Computed values

hexagonal CCdZr2 (space group No. 194) | r2SCAN+SOC | calculated bandgap energy: 0.00 eV
orthorhombic Ga2LaPt (space group No. 65), -4.5% equibiaxial strain in (010) | HSEsol | calculated bandgap energy: 0.00 eV
monoclinic C2H6Hg (space group No. 14) | HSE06+D3 | calculated bandgap energy: 5.34 eV
orthorhombic GeMo2Nb4Si3 (space group No. 38) | HISS | calculated bandgap energy: 0.00 eV
hexagonal At2Ge (space group No. 186) | HSE06 | calculated bandgap energy: 1.79 eV
LaTaO4 (space group I41/a), at 20 GPa | HSE12s | calculated bandgap energy: 6.29 eV
orthorhombic La3Pd4Si4 (space group No. 71) | r2SCAN | calculated bandgap energy: 0.00 eV [observed: band gap = 0 eV (a metal, no gap)]
GaSe2 (space group P1), +2.4% uniaxial strain along [100] | M08-HX | calculated bandgap energy: 4.05 eV
monoclinic AuCuNiSr (space group No. 6), +0.5% equibiaxial strain in (100) | HLE17 | calculated bandgap energy: 0.00 eV
tetragonal BiGe4Nb4Sb3 (space group No. 107) | PBEsol | calculated bandgap energy: 0.00 eV
monoclinic AgGaSe3Zn (space group No. 8), +1.5% strain along the [010] axis, no transverse cell relaxation | HSEsol | calculated bandgap energy: 0.92 eV
rhombohedral Ba2O8SrV2 (space group No. 166) | PBEsol | calculated bandgap energy: 3.69 eV
trigonal I6In2Zr (space group No. 162), at a pressure of 3 GPa | r2SCAN+rVV10 | calculated bandgap energy: 0.36 eV
Ga2AlB2As5 (space group Cm), Cm order with 50% unlike pairs | MS1 | calculated bandgap energy: 0.87 eV
rhombohedral SeTe2 (space group No. 160) | HSE06+D3 | calculated bandgap energy: 0.81 eV
monoclinic S4SrTl2Zn2 (space group No. 12) | evGW@r2SCAN | calculated bandgap energy: 3.25 eV
cubic Ni2O7Sc2 (space group No. 227) | r2SCAN (remark: doubtful) | calculated bandgap energy: 0.89 eV
orthorhombic BeMgSe4Zn2 (space group No. 40) | PBE0 | calculated bandgap energy: 3.65 eV
monoclinic Hf3PtS6Se2 (space group No. 12) | HSE06 | calculated bandgap energy: 1.32 eV
rhombohedral AsBr6InRb2 (space group No. 148) | PBEsol | calculated bandgap energy: 0.00 eV
trigonal C4SiTa2Ti (space group No. 156), 20% unlike-species pairs, P3m1 ordering | HSEsol | calculated bandgap energy: 0.00 eV
monoclinic Ge4SeTe3 (space group No. 8), -2.4% equibiaxial strain in (001) | HSE12 | calculated bandgap energy: 0.70 eV
monoclinic Ag2S3SnTeZn (space group No. 8), [100]–[010] shear strain: +4.5% | SG4 | calculated bandgap energy: 0.00 eV
CrO2Cl2 (space group P21), at 0.5 GPa | HSE06+D3 | calculated bandgap energy: 3.61 eV
orthorhombic Ge2La4SSe (space group No. 74), 62% unlike-species pairs, Imma ordering | r2SCAN | calculated bandgap energy: 0.00 eV
trigonal AgF6GaSn (space group No. 143), -0.75% equibiaxial strain in (0001) | HSE06 | calculated bandgap energy: 5.03 eV
Al8P2As4BiSb (space group I-42m) | PBEsol | calculated bandgap energy: 0.77 eV
triclinic Cu2HPSe4 (space group No. 1) | GW (G₀W₀@r2SCAN) | calculated bandgap energy: 1.04 eV
rock-salt CdS (space group No. 225), at a pressure of 7.5 GPa | PBEsol (remark: doubtful: the gap is so narrow that the bands may be crossed or inverted) | calculated bandgap energy: 0.09 eV [observed: CdS (greenockite, P63mc) at ambient pressure: band gap = 2.4 eV]
triclinic AgCu3Nb4O12 (space group No. 1), at a pressure of 5 GPa | DD-RSH-CAM | calculated bandgap energy: 2.41 eV
Sr3NiO (space group Pm-3m) | HSE06 | calculated bandgap energy: 0.00 eV
orthorhombic Mo9TiZr2 (space group No. 71) | HSEsol | calculated bandgap energy: 0.00 eV